formula; space group; system; theory; result; lab value
NiCoGeSi(100); P2_1, No. 4; 4.5 Å slab; PBEsol; E_surf 1.2 J/m²; -
ordered Si0.5Ge0.5; Imm2, No. 44; H_i⁰, 32-atom supercell, Ge-rich conditions; PBEsol; E_form 0.9 eV; -
PdFeV2; P4/mmm, No. 123; -; PBE; average volume per atom 13 A^3/atom; -
ordered In0.5Al1.5O3; R3, No. 146; V_In⁰, supercell size: 40 atoms, reference: pure elements; r2SCAN; E_form 8.3 eV; -
ordered Al0.25Ga0.75P0.75As0.25; Cm, No. 8; -; LDA; average volume per atom 21 A^3/atom; -
HfSnO4(110); I4_1md, No. 109; 9.7 Å slab; r2SCAN; "mean nearest-neighbour distance 2.008 Å; vertical distance between the film's topmost and bottommost nuclei 9.211 Å; closest atom–atom distance 1.961 Å"; -
BiNaSSe(11-20); R3m, No. 160; 4.1 Å slab; HSE06@PBE; calculated bandgap 2.9 eV; -
zincblende CdSe; F-43m, No. 216; -; PBE; average volume per atom 30 A^3/atom; CdSe (P63mc): volume = 28.05 Å³/atom (diffraction)
VN(110); F-43m, No. 216; 7.7 Å slab; PBE; average DOS within approximately ±0.2 eV of the Fermi level 0.905 states/eV per atom; -
Cs4IrPtF12; P-3m1; -; r2SCAN; maximum site-projected spin moment 0.535 μ_B; -
Sn4Ge2HfSiO16; Fmmm, No. 69; Si_Sn⁰ (site 2 of 2), supercell size: 24 atoms, reference: pure elements; PET-OMat-S+D3(BJ) (machine-learned potential); E_form -2.3 eV; -
ordered W0.5Mo0.5S1.5Se0.5; P3m1, No. 156; I_Se, 1 out of 4; PBE+D3(BJ); ΔE_sub 1.5 eV; -
TiPtCuAl3; Amm2; -; r2SCAN; average DOS within approximately ±0.2 eV of the Fermi level 0.429 states/eV per atom; -
α-SnSe; Pnma, No. 62; 2D sheet, 4 layers thick; rev-vdW-DF2; calculated lowest direct bandgap 0.902 eV; bulk SnSe (orthorhombic (GeS-type, Pnma)): smallest direct gap = 1.07 eV (single crystal, 20 K, photoreflectance)
ordered Hf0.5Ti0.5Si; Pmn2_1, No. 31; Zr_Hf, 25% Zr doping; SCAN; average DOS within approximately ±0.4 eV of the Fermi level 0.322 states/eV per atom; -
NiAs2; -; (111) film, about 10 Å thick, with Bi for the outermost As; PBE; average DOS within approximately ±0.2 eV of the Fermi level 0.655 states/eV per atom; -